trigonal GaB2P2Sb (P3m1)
functional: r²SCAN
lattice constant a: 3.599 Å
lattice constant c: 8.906 Å
density: 4.572 g/cm³
mean distance to the nearest neighbour: 2.122 Å

tetragonal Sc2S (P4/nmm), +1.5% biaxial strain parallel to (100), zero out-of-plane strain
functional: r²SCAN
lowest optical phonon at the zone centre (negative if imaginary): 110.4 cm⁻¹

rhombohedral SrZnC2O6 (R-3), +1.5% biaxial strain parallel to (10-10), zero out-of-plane strain
functional: r²SCAN
static permittivity: 11

orthorhombic ScInO3 (Pmn21)
functional: r2SCAN+D3(BJ)-ATM
remark: doubtful: it includes the strain energy of another functional's geometry
energy of mixing from Sc2O3 and In2O3 in the Pnma structure: 21.28 meV/atom

LaPt2PdSi2 (P-3m1)
functional: r2SCAN+SOC
density of states within about 0.2 eV of the Fermi level: 0.375 states/eV per atom

tetragonal Nb2Pt (I4/mcm), +1.6% biaxial strain parallel to (001), zero out-of-plane strain
functional: HSE
lowest optical phonon at the zone centre (negative if imaginary): 93.52 cm⁻¹

monoclinic ZrMo2O8 (C2/c), -1.6% uniaxial strain parallel to [010]
functional: r²SCAN
energy relative to the unstrained cell: 0.659 meV/atom
uniaxial stress, positive in tension: -1.026 GPa

Sc3Co2Ga (P4/mmm), -2.4% uniaxial strain along [001]
functional: HSE
remark: without LO-TO splitting
top optical phonon: 277 cm-1

orthorhombic Zr3Mn3Co3Si2Ge (Imm2)
functional: r²SCAN
density: 7.826 g/cm³
mean distance to the nearest neighbour: 2.556 Å
lattice constant a: 4.206 Å
lattice constant b: 12.62 Å
lattice constant c: 5.951 Å
mean distance from Ge to its 8 nearest neighbours: 2.602 Å

Cd2Mg3S2Te3 (R3m), +2% biaxial strain in the (0001) plane, other dimensions held
functional: HSE
lowest optical phonon at the zone centre (negative if imaginary): 26.44 cm⁻¹

WNi3 (I4/mmm)
functional: r2SCAN+rVV10
calculated band gap: 0.0 eV

Ta2SnVS8 (Pmm2)
functional: r2SCAN+D3(BJ)
remark: without LO-TO splitting
top optical phonon: 397 cm-1

orthorhombic WV3C4 (Pmm2)
functional: MACE-MPA-0 (machine-learned potential)
energy of formation: -0.2 eV/atom

trigonal Fe3Al2Ge (P-3m1)
functional: LDA (VWN)
net moment: 0.1 μB/atom

monoclinic GaAlNP (Cc)
functional: GW (G₀W₀@HSE06)
calculated smallest direct gap: 2.690 eV

tetragonal Ti3TaCN3 (P4/mmm)
functional: SevenNet-l3i5 (machine-learned potential)
elastic constant C44: 112.4 GPa
Poisson's ratio (Hill average): 0.284
longitudinal speed of sound in a polycrystal: 7.617 km/s
transverse speed of sound in a polycrystal: 4.184 km/s
elastic Debye temperature: 643.0 K

CaV2O6 (C2/m), -1% uniaxial strain along [001]
functional: vdW-DF2
volume: 15 Å³/atom

trigonal Zr3S2Se4 (P-3m1), under biaxial strain of +1% in the (0001) plane
functional: r2SCAN+D3(BJ)
remark: without LO-TO splitting
top optical phonon: 320 cm-1

orthorhombic TiRh5 (Cmmm), +1% uniaxial strain parallel to [001]
functional: HSE
remark: without LO-TO splitting
top optical phonon: 269 cm-1

orthorhombic CdZn3SeS3 (Amm2)
functional: Stillinger-Weber (force field)
bulk modulus: 80 GPa

trigonal Ba2SnS3 (P-3m1)
functional: DFT-LDA
remark: without LO-TO splitting
top optical phonon: 242 cm-1

rhombohedral VCr3S6 (R-3)
functional: r²SCAN
remark: not the ground state
mean electron mass: 1.79 m_e

tetragonal Ta4Pd (I4/mmm)
functional: PET-MAD-S 1.6 (machine-learned potential)
energy of formation: -0.1 eV/atom

Ta2V3Ge (R-3m)
functional: mBEEF
volume: 15 Å³/atom

tetragonal AuZn (P4/nmm)
functional: GGA-PBEsol
volume: 16 Å³/atom
experimental value: AuZn (Pm-3m): volume 15.58 Å³/atom (diffraction)

monoclinic LaScO3 (P21/m)
functional: r2SCAN+rVV10
calculated smallest direct gap: 4.304 eV
experimental value: LaScO3 (Pnma): band gap 6.0 eV (onset of optical conductivity)

tetragonal YInOSe2 (P4/nmm)
functional: mTASK
remark: doubtful
hole mass (harmonic mean over directions): 0.680 m_e

orthorhombic ScGaAl3N5 (Imm2)
functional: revTPSS
mean electron mass: 0.48 m_e

orthorhombic LaI3 (Cmcm)
functional: SevenNet-l3i5+D3(BJ) (machine-learned potential)
energy of formation: -1.9 eV/atom
experimental value: formation enthalpy -657.3 kJ/mol (298 K)

tetragonal Hf2MnRh (P4/mmm), +1.6% uniaxial strain parallel to [110]
functional: MN15-L
density of states within about 0.2 eV of the Fermi level: 0.265 states/eV per atom

cubic Pt2CuZn (Fm-3m)
functional: DFT-LDA
volume: 13 Å³/atom

LiHgBiF6 (P3)
functional: AM05
remark: doubtful: it includes the strain energy of another functional's geometry
energy of formation: -2.1 eV/atom